First-principles data

Compound & Space group & Theory & Result & lab value \\
\hline
rhombohedral Ca2 Lu2 O5 & R3̄m, No. 166 & DFT-HSE06 & calculated least direct gap 5.15 eV & - \\
hexagonal Mo1 Se6 Ta1 Tl1 W1 & P6̄, No. 174 & DFT-HSE06 & calculated least direct gap 1.44 eV; calculated band gap with spin-orbit coupling 0.97 eV & - \\
triclinic B4 N4 O2 Ti1 & P1̄, No. 2 & DFT-HSE06 & calculated least direct gap 2.00 eV & - \\
orthorhombic Cs1 La1 Nb2 O7 & Pmc2₁, No. 26 & DFT-HSE06 & calculated least direct gap 3.75 eV; calculated band gap with spin-orbit coupling 3.71 eV & - \\
tetragonal Ge1 N2 Zn1 & P4̄m2, No. 115 & DFT-HSE06 & calculated least direct gap 2.50 eV; calculated band gap with spin-orbit coupling 2.50 eV & Ge1 N2 Zn1 (Pna21): band gap = 3.4 eV (direct), band gap = 3.3 eV (approximate value) \\
orthorhombic Cs3 O4 Ta1 & Pmmn, No. 59 & DFT-HSE06 & calculated least direct gap 5.21 eV; calculated band gap with spin-orbit coupling 5.21 eV & - \\
ScGaO3 & C2/m & DFT-HSE06 & calculated least direct gap 5.33 eV & - \\
cubic C1 Si1 & Pm3̄n, No. 223 & DFT-HSE06 & calculated least direct gap 3.05 eV & C1 Si1 (3C, F-43m): smallest direct gap = 6.0 eV (298 K) \\
monoclinic As3 Li2 Rb3 Si1 & C2/m, No. 12 & HSE06+D3 & calculated least direct gap 2.24 eV; calculated band gap with spin-orbit coupling 1.98 eV; density 3.97 g/cm³; energy above competing phases -22 meV/atom & - \\
monoclinic La2 N6 Sn3 & C2/m, No. 12 & DFT-r2SCAN & calculated least direct gap 1.99 eV & - \\
monoclinic Co1 La2 Na1 O6 & P2₁/c, No. 14 & DFT-HSE06 & calculated least direct gap 2.23 eV & - \\
orthorhombic O7 Ti2 Zn3 & Cmc2₁, No. 36 & DFT-HSE06 & calculated least direct gap 4.30 eV & - \\
trigonal Ge1 S2 & P3̄, No. 147 & DFT-HSE06 & calculated least direct gap 1.58 eV & - \\
orthorhombic Hg1 Na2 S2 & Cmce, No. 64 & DFT-r2SCAN & calculated least direct gap 2.09 eV; calculated band gap with spin-orbit coupling 2.08 eV & - \\
monoclinic In17 Li3 N18 & Pm, No. 6 & DFT-HSE06 & calculated least direct gap 0.80 eV & - \\
rhombohedral Ge1 S1 & R3̄, No. 148 & DFT-HSE06 & calculated least direct gap 1.56 eV; calculated band gap with spin-orbit coupling 1.05 eV & Ge1 S1 (B16, Pnma): band gap = 1.77 eV; Ge1 S1 (Pnma): smallest direct gap = 1.6 eV (single crystal, room-temperature absorption) \\
monoclinic Ba1 La1 O6 Ta1 Zn1 & P2₁, No. 4 & DFT-HSE06 & calculated least direct gap 5.65 eV; density 7.73 g/cm³ & - \\
monoclinic ordered CuGaGe₀.₅Si₀.₅S₄ & C2, No. 5 & DFT-HSE06 & calculated least direct gap 2.97 eV; calculated band gap with spin-orbit coupling 2.96 eV; density 3.67 g/cm³; energy above competing phases 26 meV/atom & - \\
orthorhombic Hf1 O4 Sn1 & Pmmm, No. 47 & DFT-HSE06 & calculated least direct gap 3.31 eV; calculated band gap with spin-orbit coupling 3.31 eV & - \\
monoclinic O8 Rb3 W2 & C2/c, No. 15 & DFT-HSE06 & calculated least direct gap 2.85 eV & - \\
Zr2TiO6 & P321 & DFT-HSE06 & calculated least direct gap 4.98 eV & - \\
orthorhombic ordered SnTe₀.₂₅Se₀.₇₅ & Cmc2₁, No. 36 & DFT-HSE06 & calculated least direct gap 1.20 eV & - \\
Be4PoSe3 & Pmm2 & DFT-HSE06 & calculated least direct gap 2.08 eV; calculated band gap with spin-orbit coupling 1.65 eV & - \\
HfOSe & P4/nmm & DFT-HSE06 & calculated least direct gap 1.68 eV; calculated band gap with spin-orbit coupling 1.45 eV & - \\